DFT results

Formula & Symmetry & Case & experiment & Theory & Remark & Result \\
\hline
N$_{3}$WY & #11 & - & - & DFT (r2SCAN) & without LO-TO splitting & highest Γ-point phonon frequency 960 cm-1 \\
Ga$_{2}$InLaZn & #44 & - & - & DFT (r2SCAN) & - & density 7.086 g/cc; mean nearest-neighbour (NN) spacing 2.695 angstrom; cell length a 4.423 angstrom; cell parameter along the b axis 4.467 angstrom; c-axis lattice parameter 10.88 angstrom; average nearest-neighbor distance at the 5-coordinate Zn site 2.602 angstrom \\
Ca$_{2}$NSbSr & #123 & - & - & hybrid DFT (HSE06) & - & effective mass of electrons 0.20 mₑ \\
AgAl$_{3}$ & #63 & - & - & DFT (r2SCAN) & - & volume 16.3 Å³/atom \\
C15 ZrCr2 & Fd-3m & - & - & DFT (r2SCAN) & without LO-TO splitting & highest Γ-point phonon frequency 330 cm-1 \\
TiRuCuSn & I-4m2 & - & - & hybrid DFT (HSE06) & doubtful: it includes the strain energy of another functional's geometry & formation energy per atom -0.35 eV atom⁻¹ \\
CuPdSrZn & #160 & - & - & r2SCAN+D3(BJ)-ATM & - & formation energy per atom -0.39 eV atom⁻¹ \\
Au$_{4}$Ba$_{2}$InMgZn$_{4}$ & #12 & - & - & DFT-PBEsol & - & formation energy per atom -0.45 eV atom⁻¹ \\
ordered Mg$_{0.5}$Hg$_{0.25}$Zn$_{0.25}$Te$_{0.5}$S$_{0.5}$ & #42 & - & - & DFT-PBEsol & - & formation energy per atom -0.71 eV atom⁻¹ \\
Ni$_{3}$O$_{8}$V$_{2}$ & #2 & - & Ni3O8V2 (Cmce): ordered moment = 2.4 μB (single crystal, for Ni, 0.1 K, single-crystal neutron diffraction) & AM05 & - & maximum site-projected spin moment 1.415 μB \\
Cu$_{3}$GaIn$_{2}$O$_{6}$ & #12 & - & - & hybrid DFT (HSE06) & doubtful: it includes the strain energy of another functional's geometry & formation energy per atom -1.27 eV atom⁻¹ \\
Al$_{2}$LaMg$_{6}$ & #123 & - & - & DFT-PBEsol & - & lowest zone-center optical phonon frequency (negative if imaginary) 94.12 cm-1; phonon-limited in-plane resistivity ρ$_{ab}$ at 300 K 13.51 μΩ-cm; phonon-limited resistivity along the c axis at 300 K 14.72 μΩ-cm; electron-phonon coupling parameter 0.261; electron mean free path at 300 K 13.76 nm \\
AlCo$_{3}$Nb$_{2}$ & #65 & - & - & DFT-PBEsol & - & volume 13.0 Å³/atom \\
GaAlAsSb & Pmm2 & -0.5% biaxial strain in the (001) plane & - & DFT (r2SCAN) & - & cell length a 4.164 angstrom; cell parameter along the b axis 4.169 angstrom; c-axis lattice parameter 5.942 angstrom; density 4.724 g/cc; mean nearest-neighbour (NN) spacing 2.524 angstrom; minimum distance from Ga to its nearest neighbors 2.504 angstrom \\
Na$_{2}$Rb$_{2}$S$_{3}$SeZr & #1 & in the Cs$_{2}$Na$_{2}$ZrS$_{3}$Se lattice & - & hybrid DFT (HSE06) & - & calculated smallest direct gap 3.821 eV \\
AgCaGa$_{2}$Ge & #107 & - & - & DFT-PBEsol & - & bulk resistivity at room temperature 18.4 μΩ-cm \\
ordered In$_{2}$Sb$_{0.5}$P$_{0.5}$Bi & #82 & - & - & MACE-MPA-0 (machine-learned potential) & - & volume 35.0 Å³/atom \\
Nb$_{2}$Pb & #139 & - & - & PET-OMat-S (machine-learned potential) & - & formation energy per atom 0.16 eV atom⁻¹ \\
beta-GaS & - & +2% [11$\bar{2}$0] uniaxial strain & unstrained GaS (P63/mmc): smallest direct gap = 2.79 eV (powder, diffuse reflectance) & rSCAN & - & calculated smallest direct gap 1.995 eV \\
SnTi$_{3}$ & #221 & - & - & OFR2 & - & volume 17.6 Å³/atom \\
SnZr$_{3}$ & #221 & - & SnZr3 (A15, Pm-3n): band gap = 0 eV (a metal, no gap) & PBEsol+SOC & - & calculated band gap 0.00 eV \\
CHf$_{3}$N$_{3}$Ti & #47 & - & - & hybrid DFT (HSE06) & - & formation energy per atom -1.61 eV atom⁻¹ \\
antifluorite Li$_{2}$Te & #225 & biaxial ε$_{∥}$ = -1.5%, (001) plane & - & r2SCAN+D3(BJ) & - & lowest zone-center optical phonon frequency (negative if imaginary) 275.3 cm-1; orientationally averaged electronic relative permittivity ε$_{r}$,∞ 4.634; polarization-averaged long-wavelength refractive index 2.153; extraordinary minus ordinary refractive index 0.011 \\
Ge$_{4}$LaTi$_{2}$ & #139 & - & - & DFT-PBEsol & without LO-TO splitting & highest Γ-point phonon frequency 282 cm-1 \\
Cl$_{4}$PbSr & #123 & - & - & r2SCAN+rVV10 & - & volume 28.0 Å³/atom \\
Hf$_{2}$InTi & #123 & - & - & DFT (LDA) & - & volume 19.5 Å³/atom \\
ZrNbGe2Sb2 & P4mm & -3% biaxial strain in the (001) plane & - & DFT (r2SCAN) & - & lowest zone-center optical phonon frequency (negative if imaginary) 109.5 cm-1 \\
RuTaW$_{2}$ & #6 & - & - & hybrid DFT (HSE06) & - & DOS within ~0.2 eV of E$_{F}$ 0.625 states/eV per atom; mean Fermi velocity ⟨v$_{F}$⟩ 4.809 10⁵ m/s \\
ordered In$_{0.5}$Ga$_{0.5}$As$_{0.5}$P$_{0.5}$ & #160 & - & - & DFT-PBEsol & - & formation energy per atom -0.11 eV atom⁻¹ \\
Cu$_{2}$S$_{2}$Se$_{2}$SnZn & #5 & - & - & DFT-PBEsol & - & lowest zone-center optical phonon frequency (negative if imaginary) 62.88 cm-1 \\
Ra$_{3}$Se$_{4}$Sr & #65 & - & - & mBJ & doubtful & direction-averaged hole mass m$_{h}$ (harmonic mean) 0.636 mₑ \\
AlCoSi & #216 & - & - & MACE-MPA-0 (machine-learned potential) & - & formation energy per atom -0.42 eV atom⁻¹ \\